Calculated properties

When hexagonal niobium chromium phosphide (NbCrP) (P-62m) is calculated with DFT-PBEsol, the mean density of states in a window of roughly ±0.2 eV centred on EF is 0.804 states/eV per atom, the near-EF spin polarization is 10.06 %, the G_Hill is 113.3 GPa, the E_VRH is 295.5 GPa, the elastic stiffness constant C11 is 400.7 GPa and the elastic stiffness constant C12 is 158.3 GPa.
When a Mn-for-vanadium substitution (10-fold site) in orthorhombic strontium vanadium oxide (SrV3O7) (Pmmn) (on 1 of 12 sublattice sites) is calculated with DFT-HSE06, the calculated maximum gap around the Fermi energy is 3.084 eV, the calculated gap between the highest occupied and lowest unoccupied levels is 3.084 eV, the cell spin magnetic moment is 14 μ_B and the largest on-site spin moment is 2.409 μ_B.
When the (10-10) surface of Nb2Mn3Al (P63/mmc) (4.2 Å film) is calculated with DFT-r2SCAN, the mean density of states in a window of roughly ±0.2 eV centred on EF is 1.051 states/eV per atom, the near-EF spin polarization is -3.01 % and the largest on-site spin moment is 3.823 μ_B.
We ran r2SCAN+rVV10 on the (100) surface plane of orthorhombic potassium platinum antimonide (K2PtSb2) (Cmcm) (6.9 Å thick layer) and found that its ionization energy is 2.6 eV.
When the (001) surface plane of tetragonal silver silicide (Ag4Si) (P-42_1c) (8.6 Å thick layer) is calculated with DFT-HSE06, the mean density of states in a window of roughly ±0.2 eV centred on EF is 0.239 states/eV per atom.
We ran PET-OMAD-S (machine-learned potential) on a neutral C-site vacancy in hexagonal Sc4InGeC2 (P-6m2) (32-atom supercell, elemental reference states) and found that its E_f is 1.4 eV.
We ran EV93 on a neutral O interstitial in Ca3MnNiO6 (R-3c) (44-atom cell) (remark: not the ground state) and found that its cell spin magnetic moment is 19.99 μ_B and its largest on-site spin moment is 2.686 μ_B.
We ran rev-vdW-DF2 on a neutral Mo-site vacancy in hexagonal molybdenum titanium telluride (MoTiTe4) (P-6m2) (24-atom supercell, elemental reference states) and found that its E_f is 3.0 eV.
When the (110) surface plane of tetragonal Pb4GeTe5 (I4) (14.2 Å thick layer) is calculated with vdW-DF2, the electron affinity is 3.7 eV.
We ran rev-vdW-DF2 on the neutral Hf self-interstitial in trigonal Hf3ZrSe3Te5 (P3m1) (48-atom supercell, elemental reference states) (remark: doubtful: it includes the strain energy of another functional's geometry) and found that its E_f is 0.3 eV.
We ran WC on O substituting for N in Sc3SnCN (P-3m1) (1 in 6) and found that its mean density of states in a window of roughly ±0.4 eV centred on EF is 0.350 states/eV per atom.
We ran HISS on the (100) surface plane of tetragonal MnFeAl2 intermetallic (I-4m2) (5.4 Å thick layer) (remark: doubtful: it includes the strain energy of another functional's geometry) and found that its E_surf is 1.5 J/m².
We ran DFT-PBEsol on orthorhombic V2Zn3HgGa2 intermetallic (Fmmm) and found that its longitudinal wave velocity of the polycrystalline aggregate is 4.994 km s⁻¹, its vt (polycrystal) is 2.804 km s⁻¹ and its θD from elastic constants is 381.1 K.
We ran WC on Pd2Ge (P31m) and found that its mean density of states in a window of roughly ±0.4 eV centred on EF is 0.240 states/eV per atom.
We ran DFT-HSE06 on the (100) surface of Zr2Zn3 (P4/mbm) (9.7 Å film) and found that its calculated bandgap is 0.0 eV.
When the (110) surface plane of cubic RhNiZn2 intermetallic (Fm-3m) (6.2 Å thick layer) is calculated with PET-OMat-S (machine-learned potential), the E_surf is 1.5 J/m².
When the (100) surface of CdHg4Se3Te2 (Imm2) (6.7 Å film) is calculated with DFT (LDA) (remark: doubtful: it includes the strain energy of another functional's geometry), the E_surf is 0.4 J/m².
We ran SCAN on NaCl-type strontium monoxide and found that its V/N is 17 Å³/atom. In experiments on it, the volume is 17.19 Å³/atom (298 K, diffraction).
When BaSrPd2Te2 (Pc) is calculated with optB88-vdW, the harmonic average of the effective mass of holes over crystal directions is 0.453 m₀.
When Ge substituting for Al (site 2 of 2) in AgCu15Al4 (P4/mmm) (12.5% Ge) is calculated with DFT-PBEsol, the mean density of states in a window of roughly ±0.4 eV centred on EF is 0.284 states/eV per atom.
When monoclinic FeMoCo16 intermetallic (C2/m) is calculated with DFT-PBEsol, the E_f is 0.0 eV/atom.
When orthorhombic Hf3Zr3CN5 (Pmm2) is calculated with WC, the mean density of states in a window of roughly ±0.4 eV centred on EF is 0.270 states/eV per atom.
When a Se-for-Si substitution (site 2 of 2) in orthorhombic silicon(IV) oxide (P2_12_12_1) (on 1 of 8 sublattice sites) is calculated with DFT-PBEsol, the calculated maximum gap around the Fermi energy is 3.805 eV and the calculated gap between the highest occupied and lowest unoccupied levels is 3.805 eV. In experiments on undoped SiO2 (phase not stated), the band gap is 9.0 eV (300 K).
When a neutral Bi interstitial in demicheleite-(Cl) (BiSCl) (Pnma) (24-atom cell, from the pure elements) is calculated with MACE-MPA-0+D3(BJ) (machine-learned potential) (remark: doubtful: it relaxed to a cell whose proportions differ from the given one's by over 8%), the E_f is 1.1 eV.
When a (001) film of CaIrO3 (about 10 Å thick, with Se for the outermost O) is calculated with DFT-HSE06, the largest on-site spin moment is 0.530 μ_B.
We ran DFT-HSE06 on the (11-20) surface plane of rhombohedral cesium chromium selenide (CsCrSe2) (R-3m) (7.7 Å thick layer) and found that its ionization energy is 3.8 eV.
When the (110) surface plane of tetragonal Y3Au2Zn intermetallic (P4/mmm) (12.6 Å thick layer) is calculated with WC, the mean density of states in a window of roughly ±0.2 eV centred on EF is 0.829 states/eV per atom.
We ran HSE03 on beta-gallium mononitride and found that its calculated bandgap is 2.8 eV. Experimentally, it has a band gap of 3.3 eV (zincblende, 0 K, direct).
When tetragonal barium iridium arsenide (BaIr2As2) (I4/mmm) is calculated with DFT-PBEsol, the min. optical phonon freq. at Γ (imag. as negative) is 78.74 1/cm.
We ran HISS on the (110) surface of Ir5CoAl4 (P4/mmm) (4.2 Å film) and found that its calculated bandgap is 0.0 eV.
We ran DFT-PBEsol on the (100) surface plane of monoclinic MnFe2Pt8 intermetallic (C2/m) (13.3 Å thick layer) and found that its work function φ is 4.7 eV.
When a Zn-for-Al substitution (next to 3 Ir, 2 Ni and 3 Rh) in trigonal IrRhNiAl3 intermetallic (P3m1) (on 1 of 18 sublattice sites) is calculated with DFT-r2SCAN (remark: doubtful), the substitutional energy is 1.0 eV.